We ran DFT (PBEsol) on Si2CGe [Cm] and found that its mean density of states in a window of roughly ±0.2 eV centred on E_F is 0.135 states/eV per atom.

We ran DFT (PBE) on GeSi6C6Sn [Cm] and found that its cell parameter a is 5.586 Å, its b-axis length is 3.225 Å and its length of lattice vector c is 19.44 Å.

We ran SevenNet-0+D3(BJ) (machine-learned potential) on a neutral vacant O site (4-fold site) in fergusonite yttrium niobate (24 atoms per supercell, pure elements as reference) and found that its formation energy E_f is 6.2 eV.

When a neutral vacant Se site in ordered CdSe0.5S0.5 [P-4m2] (32 atoms per supercell, pure elements as reference) is calculated with DFT (PBEsol), the formation energy E_f is 2.7 eV.

When strontium hydride bromide [P4/nmm] is calculated with DFT (PBEsol), the computed electronic band gap is 3.5 eV.

When the (001) Mg4Zn3O7 surface [C2/m] (slab thickness = 13.4 Å) is calculated with rigid-ion Morse (force field), the specific surface energy is 1.6 J m⁻².

We ran SevenNet-l3i5+D3(BJ) (machine-learned potential) on rhombohedral antimony selenide [R-3m] and found that its average volume per atom is 26 Å^3/atom. Measurements on Sb2Se3 (Pnma) find a volume of 27.09 Å³/atom (diffraction).

When ordered Sn0.5Ge0.5O2 [Cmmm] is calculated with rigid-ion Morse (force field), the frequency of the highest optical mode at Γ in the computed cell is 917.3 cm^-1.

When the (100) ordered Ta0.5Nb0.5N surface [Imm2] (slab thickness = 4.4 Å) is calculated with rev-vdW-DF2 (remark: doubtful: it includes the strain energy of another functional's geometry), the specific surface energy is 3.4 J m⁻².

When HfZrN [Pmn21] is calculated with PET-OMAD-S (machine-learned potential), the average volume per atom is 15 Å^3/atom.

We ran DFT (r2SCAN) on the (010) Ru3NiPt2Al6 surface [Cmmm] (slab thickness = 6.4 Å) and found that its specific surface energy is 1.9 J m⁻².

We ran DFT (r2SCAN) on a (010) film of tantalum pentoxide (approximately 13 Å thick) and found that its EA is 4.5 eV.